First-principles data

Within DFT-PBE, orthorhombic HfZrTiN3 in Imm2 is found to have a mean atomic volume of 11 Å³ per atom.

Within DFT-PBEsol, In2AlGaAsSb3 in Amm2 is found to have a mean atomic volume of 30 Å³ per atom.

Within DFT-PBEsol, hieratite (K2SiF6) is found to have a mean atomic volume of 15 Å³ per atom. When it is measured, the volume is 14.47 Å³/atom (diffraction).

Within DFT (LDA), orthorhombic MgZn2O3 in Cmc21 is found to have a mean atomic volume of 12 Å³ per atom.